At the PBEsol level, AuCo5Sn6 (space group P-3m1, No. 164) shows a volume of 17.4 Å³ per atom. At the PBEsol level, Y8ON (space group C2, No. 5) ((010) plane strained biaxially by -1.5%) shows a volume of 27.3 Å³ per atom. According to r2SCAN-L, CuSnSb (space group P3m1) has a volume of 24.2 Å³ per atom. According to PET-OMat-S+D3(BJ) (machine-learned potential), C7H6N4S (space group P-1, No. 2) (at 1.5 GPa) has a volume of 9.7 Å³ per atom. Experimentally, C7H6N4S (P-1) at ambient pressure has a volume of 11.13 Å³/atom (100 K, diffraction). At the r2SCAN+D3(BJ) level, La3TiO4Cl5 (space group Pnma, No. 62) ((100) plane strained biaxially by -3%) shows a volume of 18.7 Å³ per atom. According to PBEsol, Ni2GaS3 (space group Cm, No. 8) (Imm2-type ordering) has a volume of 16.7 Å³ per atom. At the rev-vdW-DF2 level, In2O2ClBr (space group Pmm2, No. 25) shows a volume of 20.8 Å³ per atom. According to r2SCAN, MnCoB2 (space group Pmc21, No. 26) (at 6 GPa) has a volume of 7.8 Å³ per atom. According to HSE06, Hf2Nb3MoN6 (space group Amm2, No. 38) has a volume of 10.7 Å³ per atom. At the HSEsol level, SrCaPd2In4Si2 (space group C2, No. 5) shows a volume of 21.6 Å³ per atom. According to r2SCAN, orthorhombic LaTiO3 (space group Pnma, No. 62) (+1.6% strain applied along the [001] axis) has a volume of 12.4 Å³ per atom. In experiments on unstrained LaTiO3 (Pnma), the volume is 12.52 Å³/atom (diffraction). At the SevenNet-0 (machine-learned potential) level, InCuO (space group Cmme, No. 67) shows a volume of 17.6 Å³ per atom.